KLuMo2O8 (Pbcn): theory against experiment

Volume: calculated: r²SCAN 15.21 Å³/atom | measured: 14.95 Å³/atom (100 K, diffraction)